First-principles data

OFR2 predicts that Mg6ZnGa in I4/mmm has a density of states within about 0.2 eV of the Fermi level of 0.365 states/eV per atom.

HSE06 gives BaPt2As in I-42d (at 1.5 GPa) a density of states within about 0.2 eV of the Fermi level of 0.198 states/eV per atom.

MS2 predicts that SrPt3Ag2 in P6/mmm has a density of states within about 0.2 eV of the Fermi level of 0.362 states/eV per atom.

HISS predicts that ordered Sn0.4Si0.2Ge0.4 in R3m (at 2 GPa) has a density of states within about 0.2 eV of the Fermi level of 0.032 states/eV per atom.

r²SCAN gives L12 Cu3Al a density of states within about 0.2 eV of the Fermi level of 0.285 states/eV per atom, a mean Fermi velocity of 11.01 10⁵ m/s, a Drude plasma energy (mean over directions) of 9.082 eV and a resistivity times mean free path, ρλ (mean over directions) of 6.942 10⁻¹⁶ Ω m².

r²SCAN gives TiAlO3 in R-3 (-0.5% biaxial strain in the (0001) plane) a density of states within about 0.2 eV of the Fermi level of 0.383 states/eV per atom, a spin polarisation near the Fermi level of 100 %, a largest spin moment on one atom of 0.727 μB, an energy relative to the unstrained cell of 0.661 meV/atom and a mean in-plane stress, positive in tension of -2.307 GPa.

In the lab, unstrained Pt (Fm-3m) shows a plasma energy of 5.1 eV. SOGGA gives face-centered cubic Pt (+1% biaxial strain in the (110) plane, other dimensions held) a density of states within about 0.2 eV of the Fermi level of 1.787 states/eV per atom, a mean Fermi velocity of 4.327 10⁵ m/s, a Drude plasma energy (mean over directions) of 8.812 eV, a resistivity times mean free path, ρλ (mean over directions) of 3.447 10⁻¹⁶ Ω m², an energy relative to the unstrained cell of 6.047 meV/atom and a mean in-plane stress, positive in tension of 6.214 GPa.

HSE06 predicts that BaSc2As2 in I4/mmm has a density of states within about 0.2 eV of the Fermi level of 0.793 states/eV per atom, a shear modulus (Hill average) of 22.61 GPa, a Young's modulus (Hill average) of 57.85 GPa, an elastic constant C11 of 99.26 GPa, an elastic constant C12 of 20.94 GPa and an elastic constant C13 of 20.99 GPa.

HISS predicts that Ti4WIr3 in I4/mmm has a density of states within about 0.2 eV of the Fermi level of 0.407 states/eV per atom.

In the lab, Fe3Ge (Pm-3m) shows an ordered moment of 2.2 μB (for Fe, by magnetisation measurements). HISS predicts that D03 Fe3Ge (remark: doubtful: the run may have ended in a false, metastable or unconverged electronic or spin state) has a density of states within about 0.2 eV of the Fermi level of 0.730 states/eV per atom, a spin polarisation near the Fermi level of -75.58 % and a largest spin moment on one atom of 3.210 μB.

PBEsol gives ScTiN2 in R-3m a density of states within about 0.2 eV of the Fermi level of 0.313 states/eV per atom, a mean Fermi velocity of 5.971 10⁵ m/s, a shear modulus (Hill average) of 192.1 GPa, a Young's modulus (Hill average) of 461.1 GPa, an elastic constant C11 of 504.8 GPa and an elastic constant C12 of 125.2 GPa.

LDA predicts that La2BiO2 in I4/mmm (+1.12% shear strain between [001] and [100]) has a density of states within about 0.2 eV of the Fermi level of 0.156 states/eV per atom, an energy relative to the unstrained cell of 0.246 meV/atom and a shear stress of 0.313 GPa.

LDA gives NiAgSn in I4/mmm a density of states within about 0.2 eV of the Fermi level of 0.617 states/eV per atom.

TM gives ZrPtGe in P-6m2 a density of states within about 0.2 eV of the Fermi level of 0.372 states/eV per atom, a mean Fermi velocity of 5.443 10⁵ m/s and an energy relative to the F-43m structure of -40.07 meV/atom.

rMS-RPBEl gives WP2 in C2/m (+1.5% biaxial strain in the (100) plane) a density of states within about 0.2 eV of the Fermi level of 0.273 states/eV per atom, an energy relative to the unstrained cell of 7.800 meV/atom and a mean in-plane stress, positive in tension of 5.702 GPa.

HSE06 predicts that CaLiScIn in F-43m (on the lattice of CaMgScIn) has a density of states within about 0.2 eV of the Fermi level of 0.541 states/eV per atom and a mean Fermi velocity of 4.134 10⁵ m/s.

HSE06 predicts that AgInSb2 in Pmm2 (remark: doubtful: it relaxed to a cell whose proportions differ from the given one's by over 8%) has a density of states within about 0.2 eV of the Fermi level of 0.399 states/eV per atom and a mean Fermi velocity of 8.990 10⁵ m/s.

MGGAC gives CaLaPdZn2 in Imm2 (+2.4% biaxial strain in the (100) plane, other dimensions held) a density of states within about 0.2 eV of the Fermi level of 0.708 states/eV per atom.

optB88-vdW gives YO2 in P-1 a density of states within about 0.2 eV of the Fermi level of 0.592 states/eV per atom.

rVV10 predicts that Zr2TiSe4Te2 in C2/m has a density of states within about 0.2 eV of the Fermi level of 0.293 states/eV per atom, a shear modulus (Hill average) of 18.82 GPa, a Young's modulus (Hill average) of 46.92 GPa and a Poisson's ratio (Hill average) of 0.246.

r²SCAN predicts that ScRh3B2 in P6/mmm (on the lattice of YRh3B2) has a density of states within about 0.2 eV of the Fermi level of 0.388 states/eV per atom, a Drude plasma energy (mean over directions) of 4.735 eV, a Drude plasma energy (in the basal plane) of 2.832 eV, a Drude plasma energy (along c) of 7.157 eV, a resistivity times mean free path, ρλ (mean over directions) of 12.72 10⁻¹⁶ Ω m² and a resistivity times mean free path, ρλ (in the basal plane) of 29.09 10⁻¹⁶ Ω m².

PBEsol predicts that Ga5P4Bi in R3m has a density of states within about 0.2 eV of the Fermi level of 0.139 states/eV per atom.

r²SCAN predicts that MnCo in Pmma (-0.5% biaxial strain in the (001) plane) has a density of states within about 0.2 eV of the Fermi level of 0.801 states/eV per atom, a mean Fermi velocity of 3.198 10⁵ m/s, an energy relative to the unstrained cell of 0.978 meV/atom and a mean in-plane stress, positive in tension of -3.380 GPa.

optB88-vdW gives ordered GaP0.5Sb0.5 in P3m1 a density of states within about 0.2 eV of the Fermi level of 0.042 states/eV per atom.

HSE06 gives MgNb2B6 in P6/mmm a density of states within about 0.2 eV of the Fermi level of 0.135 states/eV per atom, a shear modulus (Hill average) of 249.6 GPa, a Young's modulus (Hill average) of 567.5 GPa, an elastic constant C11 of 638.3 GPa, an elastic constant C12 of 77.41 GPa and an elastic constant C13 of 109.6 GPa.

PBEsol predicts that Y2AgSi in Amm2 has a density of states within about 0.2 eV of the Fermi level of 0.816 states/eV per atom, a mean Fermi velocity of 2.489 10⁵ m/s, a shear modulus (Hill average) of 41.63 GPa, a Young's modulus (Hill average) of 106.3 GPa, a Drude plasma energy (mean over directions) of 2.491 eV and a resistivity times mean free path, ρλ (mean over directions) of 25.16 10⁻¹⁶ Ω m².

PBEsol gives MAX-phase Mo2GaC (-1% uniaxial strain along [1-100]) a density of states within about 0.2 eV of the Fermi level of 0.545 states/eV per atom, an energy relative to the unstrained cell of 0.909 meV/atom and a uniaxial stress, positive in tension of -2.296 GPa.

r²SCAN gives In4AuSb5 in R3m a density of states within about 0.2 eV of the Fermi level of 0.400 states/eV per atom.

HSE12s gives CaMgLi in I4mm a density of states within about 0.2 eV of the Fermi level of 0.564 states/eV per atom and a mean Fermi velocity of 5.864 10⁵ m/s.

LDA gives Fe3CoNi2 in P4/mmm a density of states within about 0.2 eV of the Fermi level of 1.333 states/eV per atom, a spin polarisation near the Fermi level of 14.42 % and a largest spin moment on one atom of 2.384 μB.

PBEsol gives NbRuIrCo in Pmmm a density of states within about 0.2 eV of the Fermi level of 0.842 states/eV per atom and a mean Fermi velocity of 4.121 10⁵ m/s.

MS1 predicts that HfTaNi6 in P-6m2 has a density of states within about 0.2 eV of the Fermi level of 0.449 states/eV per atom.